- ordered In0.5Ga0.5Sb [C222], +1.5% shear deformation between [010] and [100]: GGA-PBEsol average nearest-neighbour interatomic distance 2.875 Å, minimum first-shell coordination distance d_min of Ga 2.839 Å, longest Ga–neighbour distance in the first coordination sphere 3.167 Å
- ordered Mg0.5Cd0.5S [P4/mmm]: revPBE+D3(BJ) heat of formation -1.19 eV atom⁻¹
- chalcopyrite magnesium silicon nitride: GGA-PBE calculated smallest valence-to-conduction band gap at the same k-point 3.689 eV [experimental value: MgSiN2 (Pna21): smallest direct gap = 6.35 eV (film, optical transmittance)]
- ordered Ga0.4Al0.6P0.4As0.6 [Cm], +3.6% biaxial strain parallel to (001): GGA-PBE lattice parameter a 21.48 Å, unit-cell edge length b 4.137 Å, cell parameter along the c axis 5.466 Å, theoretical density 3.603 g cm⁻³, average nearest-neighbour interatomic distance 2.450 Å, minimum first-shell coordination distance d_min of P 2.419 Å